orthorhombic Sn4Sr [Cmcm], (110) facet, 18.3 Å film / r²SCAN / computed band-gap energy: 0.00 eV; vs experimental value: bulk Sn4Sr (Cmcm): band gap = 0 eV (a metal, no gap)
1T-ZrTe2 [P-3m1], Fe incorporated on the Zr sublattice, 1 in 9 / r²SCAN+rVV10 / density of electronic states g(E) within roughly 0.4 eV on either side of the Fermi level: 0.313 states/eV per atom / degree of spin polarisation around E_F: 2.41 % / total spin moment per cell: 4.375 μB / max. atomic spin moment m_s: 3.601 μB
tetragonal Rh2SrSiGe [P4/nmm], (110) facet, 4.2 Å film / optB86b-vdW / work function φ: 3.77 eV
rhombohedral FeLaSi2 [R-3m], (11-20) facet, 7.8 Å film / v2-sregTM / net magnetic moment μ: 0.38 μB/atom
rhombohedral SnSb2Te4 [R-3m], Ir incorporated on the Sb sublattice, 1 in 8 / r²SCAN (remark: doubtful: it includes the strain energy of another functional's geometry) / substitution energy: 0.45 eV
tetragonal Mg3BN3 [P4/mmm], Pt incorporated on the B sublattice, 1 in 8 / v2-sregTM (remark: doubtful: the moment doesn't fit the electron count, so bands are partly filled on this k-mesh) / total spin moment per cell: 1.669 μB / max. atomic spin moment m_s: 0.647 μB
rhombohedral Bi2Se3 [R-3m], Sb incorporated on the Se sublattice (3-fold site), 1 in 21 / BEEF-vdW (remark: doubtful: it includes the strain energy of another functional's geometry) / substitution energy: 1.45 eV
tetragonal Rh3TaTi2 [P4/mmm], (110) facet, 4.1 Å film / BEEF-vdW (remark: doubtful: it includes the strain energy of another functional's geometry) / surface formation energy: 2.08 J m-2
K3Ni2F7 [I4/mmm], Se substituting for F (site 3 of 3), 1 in 14 / r²SCAN0 (remark: not the ground state; doubtful) / computed widest band gap in the vicinity of the Fermi level: 2.434 eV
tetragonal MnSrSb2 [P4/nmm] / PBEsol+DMFT (remark: not the ground state) / highest long-lived on-site d-electron moment in the paramagnetic (PM) phase: 3.478 μB / largest instantaneous d-shell magnetic moment: 3.620 μB
Rb2MgZn2Se4 [C2/m], (010) surface, 4.0 Å film / HISS / computed direct band gap: 3.285 eV
Ru2CuZn9 [P4/mmm], neutral Ru-on-Zn antisite (site 4 of 4), 48-atom cell, from the pure elements / r²SCAN+SOC (remark: doubtful: it includes the strain energy of another functional's geometry) / E_form: 0.68 eV
hexagonal ordered Ti2CS0.5Se0.5 [P-6m2], (11-20) facet, 4.8 Å film / GGA-PBEsol (remark: doubtful) / density of electronic states g(E) within roughly 0.2 eV on either side of the Fermi level: 0.474 states/eV per atom
Ta2Co [I4/mcm], Sn substituting for Co, 1 in 8 / GGA-PBEsol / density of electronic states g(E) within roughly 0.4 eV on either side of the Fermi level: 0.946 states/eV per atom
AgCl, (001)-cut slab, about 8 Å thick / GGA-PBEsol / computed band-gap energy: 0.94 eV
monoclinic CdMg2Se3 [Cc], I incorporated on the Se sublattice (site 2 of 3), 1 in 18 / MACE-MPA-0 (machine-learned potential) / substitution energy: 0.93 eV
monoclinic AlWO4 [C2/m], Au incorporated on the W sublattice, 1 in 6 / HSE06 (remark: doubtful: it includes the strain energy of another functional's geometry) / substitution energy: 7.91 eV
cubic AlNiRh2 [Fm-3m] / HSE06 (remark: doubtful: it includes the strain energy of another functional's geometry) / formation enthalpy: -0.78 eV atom⁻¹
trigonal Al3ZnMg3Ge2 [P31m] / HISS / density of electronic states g(E) within roughly 0.4 eV on either side of the Fermi level: 0.218 states/eV per atom
monoclinic W2TaS4Se2 [Cm], 2D form, 2 layers / SCAN+rVV10 (remark: doubtful) / work function φ: 5.54 eV
trigonal Ru3Nb2Ti [P-3m1], (10-10) facet, 11.4 Å film / r²SCAN / density of electronic states g(E) within roughly 0.2 eV on either side of the Fermi level: 0.741 states/eV per atom
trigonal Al3Cu2Co [P3m1], neutral Co antisite on the Al site (next to 9 Al and 3 Co), 54-atom cell / r²SCAN / average outward displacement of the defect's nearest neighbors: -0.073 Å / displacement d_max of the most displaced host atom: 0.115 Å
trigonal YSr2S3 [P-3m1], (11-20) facet, 8.1 Å film / HSE06 / density of electronic states g(E) within roughly 0.2 eV on either side of the Fermi level: 0.306 states/eV per atom
rhombohedral CuNiCo4 [R3], neutral Ni antisite on the Co site (next to 8 Co, 2 Cu and 2 Ni), 24-atom cell, from the pure elements / GGA-PBEsol / E_form: -0.05 eV
tetragonal ordered SrMo0.5W0.5O4 [I-4m2] / GGA-PBEsol / formation enthalpy: -2.63 eV atom⁻¹
Sc7CoCl12 [R-3], Ca substituting for Sc (next to 5 Cl and 1 Co), 1 in 14 / r²SCAN+rVV10 / total spin moment per cell: 1 μB / max. atomic spin moment m_s: 0.196 μB
tetragonal ordered Mg0.25Hg0.25Zn0.5Se [I-42m] / GGA-PBEsol / orientationally averaged effective hole mass (harmonic average): 0.223 m0
tetragonal Zn3Zr2 [P4/mbm], neutral vacant Zn site (4-fold site), 30-atom cell, Zr-rich / LDA (remark: doubtful: it includes the strain energy of another functional's geometry) / E_form: 2.29 eV
rhombohedral Ni4Pt3 [R-3m], (11-20) facet, 6.6 Å film / r²SCAN / work function φ: 4.82 eV
trigonal Ag2Pt7 [P-31m], (0001) facet, 20.7 Å film / r²SCAN / work function φ: 5.70 eV
trigonal SnPbMgSe3 [P3m1], (11-20) facet, 6.2 Å film / LDA / computed direct band gap: 0.541 eV
La2Pd2Au3 [C2/m], neutral B interstitial, 28-atom cell / GGA-PBEsol / density of electronic states g(E) within roughly 0.4 eV on either side of the Fermi level: 0.520 states/eV per atom